First-principles data

ScGeSe3 [R-3, no. 148], light: lamp, lifetime: 1, gap: G0W0, bands: semilocal / a photovoltaic cell's simulation (drift-diffusion, with G0W0's gap and AMSET on r2SCAN's bands) / PCE under the lamp 4.3 % / Voc (lamp illumination) 1.13 V / J_sc/P_in under the lamp 47 mA/W / fill factor under lamp illumination 82 %
V3Te2 (001) surface [I4/mmm, no. 139] / r²SCAN / E_surf 0.07 J m-2
Mn2Sr2O5 [Pbam, no. 55] / r2SCAN+U / magnetization M 0.00 Bohr magnetons per atom
AlCoSc [Cmcm, no. 63], double counting: fixed, bands: pbesol, kelvin: 600 / PBEsol+DMFT at 600 K with a fixed double counting, paramagnetic / paramagnetic DMFT band gap 0.0 eV / DMFT mass renormalization 1.36 / Sommerfeld constant per formula unit calculated within DMFT 9.8 mJ/(mol K²) / maximum single-axis long-lived local moment of the paramagnetic phase from DMFT 0.33 μ_B / highest DMFT-calculated instantaneous local moment along the quantization axis 1.46 μ_B
CdSnSb2 [I-42d], (110) surface / r²SCAN / VBM depth below vacuum 4.79 eV
MgCaSi [Pnma, no. 62] / r²SCAN / volume per atom 22.8 Å3/atom [experiment: volume 22.68 Å³/atom (100 K, diffraction)]
Sn7Co2La3 [Cmmm, no. 65] / PBEsol+DMFT at 600 K with a fixed double counting, paramagnetic / paramagnetic DMFT band gap 0.0 eV / DMFT mass renormalization 1.20 / Sommerfeld constant per formula unit calculated within DMFT 23.1 mJ/(mol K²) / highest DMFT-calculated instantaneous local moment along the quantization axis 1.38 μ_B / maximum single-axis long-lived local moment of the paramagnetic phase from DMFT 0.21 μ_B
Ni7Mg2 (130) surface [C2/m, no. 12] / r²SCAN / work function Φ 4.30 eV
Na2Mg(CO3)2 [R-3] / HSE / computed direct gap E_g^dir 6.68 eV
Ni9Na5O16 [P2/m, no. 10] / r2SCAN+U / volume per atom 10.0 Å3/atom
IrAc [Cmcm, no. 63] / PBEsol+DMFT at 600 K with a fixed double counting / minimum of the magnetic-ion character at the VBM and at the CBM (DMFT, 0 if gapless or if the gap is set by a wide band) 0.00 %
FeTlO3 (121) surface [Pnma, no. 62] / r2SCAN+U / VBM depth below vacuum 6.44 eV
In2Cu17 [R-3m, no. 166] / r²SCAN / volume per atom 12.9 Å3/atom
Fe2O5P [C2/c, no. 15] / PBEsol+DMFT at 600 K / proportion of states on the magnetic ions at that gap's poorer edge 54 %
Zn3RhSr [P4/nmm, no. 129] / r²SCAN / shear modulus 22 GPa / elastic modulus 59 GPa
Tl2Ge2Se5 [C2/c, no. 15] / r2SCAN+rVV10 / crystallographic density D_x 6.06 g/cm^3 / energy above the lowest-energy combination of other phases -15 meV per atom / cohesive energy (E_coh) 3.33 eV/atom [experiment: density 6 g/cm³ (Tl4Ge4S10 type, X-ray density, X-ray diffraction)]